Computed values

At the MS-B86bl level, MnCo₄Ga₃ [Pmmm] (remark: doubtful) shows an electronic DOS in a window of about ±0.2 eV centered on the Fermi energy of 0.397 states/eV per atom, a spin polarisation near the Fermi level of 50.65 % and a maximum local spin moment of 3.297 Bohr magnetons.
According to DFT-PBEsol, Sr₃Fe₂O₅ [Cmmm] has an electronic DOS in a window of about ±0.2 eV centered on the Fermi energy of 0.468 states/eV per atom, a spin polarisation near the Fermi level of -68.76 % and a maximum local spin moment of 2.614 Bohr magnetons. As measured, Sr3Fe2O5 (Immm) has an ordered moment of 2.76 μB (for Fe, 1.4 K, neutron powder diffraction).
At the DFT-HSE06 level, Hf3GaC [Pm-3m] shows an electronic DOS in a window of about ±0.2 eV centered on the Fermi energy of 0.358 states/eV per atom.
At the M06-SX level, Hf2Ni3Si4 [P-3m1] shows an electronic DOS in a window of about ±0.2 eV centered on the Fermi energy of 0.226 states/eV per atom.
At the AM05 level, W₂Ru [I4/mmm] shows an electronic DOS in a window of about ±0.2 eV centered on the Fermi energy of 1.125 states/eV per atom and an average band velocity magnitude at EF of 4.180 10⁵ m/s.
According to DFT-PBEsol, Si₄CSn₃ [Pmm2] ((001)-plane biaxial strain: -2%) has an electronic DOS in a window of about ±0.2 eV centered on the Fermi energy of 0.194 states/eV per atom, a strain-induced change in total energy of 6.766 meV/atom and an average in-plane normal stress (+ tensile, − compressive) of -2.438 GPa.
At the DFT-PBEsol level, Hf₂Sc₄CuAu [Pmmm] (sheared by +4.5% between the [010] and [001] axes) shows an electronic DOS in a window of about ±0.2 eV centered on the Fermi energy of 1.030 states/eV per atom, a strain-induced change in total energy of 7.926 meV/atom and a σ_shear of 2.777 GPa.
According to DFT (LDA), Ni4SiGe3 [Pm] (+1.5% biaxial strain in the (010) plane) has an electronic DOS in a window of about ±0.2 eV centered on the Fermi energy of 0.274 states/eV per atom and an average in-plane normal stress (+ tensile, − compressive) of 2.730 GPa.
At the DFT (LDA) level, vanadium [Pm-3n] shows an electronic DOS in a window of about ±0.2 eV centered on the Fermi energy of 1.462 states/eV per atom.
According to WC, Pb3SiSe [Imma] has an electronic DOS in a window of about ±0.2 eV centered on the Fermi energy of 0.378 states/eV per atom.
At the LAK level, TiRhAuSn [F-43m] (on the lattice of TiRhCuSn) shows an electronic DOS in a window of about ±0.2 eV centered on the Fermi energy of 0.629 states/eV per atom and an average band velocity magnitude at EF of 3.468 10⁵ m/s.
At the BEEF-vdW level, VSn2 [P6422] shows an electronic DOS in a window of about ±0.2 eV centered on the Fermi energy of 0.650 states/eV per atom, a spin polarisation near the Fermi level of 14.37 % and a maximum local spin moment of 0.915 Bohr magnetons.
According to SCAN, ReB3 [R-3m] (+3% biaxial strain in the (0001) plane) has an electronic DOS in a window of about ±0.2 eV centered on the Fermi energy of 0.342 states/eV per atom.
According to DFT-HSE06, Y₃PdIn₅ [P-62m] (uniaxial strain ∥ [1-100]: -0.75%) has an electronic DOS in a window of about ±0.2 eV centered on the Fermi energy of 0.244 states/eV per atom, a strain-induced change in total energy of 0.430 meV/atom and a σ (uniaxial, tension positive) of -0.816 GPa.
At the DFT-r2SCAN level, CsIrF₆ [R-3m] (uniaxial strain ∥ [0001]: -0.75%) (remark: doubtful: the average over energy may be far from the value at the Fermi level itself, and can even change the other way) shows an electronic DOS in a window of about ±0.2 eV centered on the Fermi energy of 0.981 states/eV per atom.
At the LDA+SOC level, CrH3 [Pm-3m] shows an electronic DOS in a window of about ±0.2 eV centered on the Fermi energy of 0.407 states/eV per atom, a maximum local spin moment of 1.694 Bohr magnetons and a largest single-atom μ_orb (magnitude) of 0.006 Bohr magnetons.
At the LDA (VWN) level, Ag₂F₃ [R-3c] (initial space group R-3c) shows an electronic DOS in a window of about ±0.2 eV centered on the Fermi energy of 0.431 states/eV per atom.
At the DFT-PBEsol level, PtAuF₆ [R-3] (under 4 GPa pressure) (remark: doubtful: a missing or small moment may come from starting with too little spin, or none) shows an electronic DOS in a window of about ±0.2 eV centered on the Fermi energy of 1.154 states/eV per atom.
At the HSE06+D3(BJ) level, WVS₂Se₂ [P-6m2] shows an electronic DOS in a window of about ±0.2 eV centered on the Fermi energy of 0.091 states/eV per atom, a spin polarisation near the Fermi level of 41.53 % and a maximum local spin moment of 1.103 Bohr magnetons.
At the DFT (LDA) level, PuGaSn [P6/mmm] shows an electronic DOS in a window of about ±0.2 eV centered on the Fermi energy of 2.151 states/eV per atom, a spin polarisation near the Fermi level of 77.05 % and a maximum local spin moment of 4.901 Bohr magnetons.
At the DFT-PBEsol level, Cu₅Sn [C2/m] shows an electronic DOS in a window of about ±0.2 eV centered on the Fermi energy of 0.267 states/eV per atom.
According to DFT-PBEsol, BaAgCl6 [C2/m] has an electronic DOS in a window of about ±0.2 eV centered on the Fermi energy of 0.339 states/eV per atom.
At the revTPSS level, Sn₂Si₄GeC [Pm] (under 6 GPa pressure) shows an electronic DOS in a window of about ±0.2 eV centered on the Fermi energy of 0.129 states/eV per atom.
According to vdW-DF-cx, CoNiCu [P3m1] has an electronic DOS in a window of about ±0.2 eV centered on the Fermi energy of 1.082 states/eV per atom, an average band velocity magnitude at EF of 2.980 10⁵ m/s, a spin polarisation near the Fermi level of -67.50 % and a maximum local spin moment of 1.569 Bohr magnetons.